formula; space group; method; result; expt.
LiSrF3; No. 221; DFT-r2SCAN; formation enthalpy -3.8 eV/atom; -
potassium tetrafluoroargentate(III) (KAgF4); No. 140; r2SCAN+rVV10; average volume per atom 16 Å3/atom; volume 16.17 Å³/atom (diffraction)
Cr3RuO6(OH)2; No. 12; DFT-r2SCAN; "ρ_calc 5.24 g/cc; formation energy ΔE_cp relative to the most competing phases 18 meV/atom; atomization energy per atom 4.97 eV/atom; density of states at the Fermi level 0.10 per eV per atom"; -
Ti2ReRh; No. 221; DFT-r2SCAN; calculated band gap 0.0 eV; -
Ti4N5; No. 87; DFT-r2SCAN; "ρ_calc 4.74 g/cc; atomization energy per atom 6.47 eV/atom; density of states at the Fermi level 0.22 per eV per atom"; -
NiTiAs2O6; No. 146; r2SCAN+rVV10; magnetic moment 0.0 μB per atom; -
MgMnF6; No. 148; DFT-r2SCAN; "ρ_calc 3.43 g/cc; formation energy ΔE_cp relative to the most competing phases -88 meV/atom; atomization energy per atom 4.40 eV/atom"; density 3.39 g/cm³ (LiSbF6 type, X-ray density)
ScZrAs2; No. 123; DFT-r2SCAN; "ρ_calc 5.84 g/cc; formation energy ΔE_cp relative to the most competing phases 16 meV/atom; atomization energy per atom 5.32 eV/atom; density of states at the Fermi level 0.36 per eV per atom"; -
SrRh2Si2; No. 139; DFT-r2SCAN; calculated band gap 0.0 eV; -
K2P3; No. 69; evGW0 from r2SCAN; minimum vertical QP gap in eigenvalue-only self-consistent GW with fixed W (evGW0) 2.12 eV; -
CaOsN2; No. 166; r2SCAN+rVV10; average volume per atom 11 Å3/atom; -
CsPt2IrSe6; P-31m; r2SCAN+rVV10; magnetic moment 0.0 μB per atom; -